Benchmark for CuC5O2N2H3Br (Pmc21)

Volume
- calculated, r2SCAN+rVV10: 11.95 Å³/atom
- measured: 12.54 Å³/atom (293 K, diffraction)